Computed values

Compound & Symmetry & System & Functional & Remark & Result & measured \\
\hline
beta-Ge3N4 & P63/m & neutral N interstitial, 42-atom cell, N-rich & AM05 & doubtful: it includes the strain energy of another functional's geometry & energy of formation 4.11 eV & - \\
cubic hafnium oxysulfide & P2₁3 & - & DFT (PBEsol) & - & unit cell dimension a 5.629 Å & a = 5.682 Å (single crystal, X-ray diffraction) \\